formula  symmetry  system  theory  V/N [A^3/atom]  measured
PbTiO3  R3m  -  PBE  13.0  PbTiO3 (P4mm): volume 12.67 Å³/atom (158 K, diffraction)
Zr2SeTe3  P3m1  -2.4% [1-100] uniaxial strain  rVV10  30.0  -
BaCu2Se2  I4/mmm  -  PBE+D3  21.1  volume 21.52 Å³/atom (diffraction)
AuAg2Sn  Ama2  -  PBE  19.8  -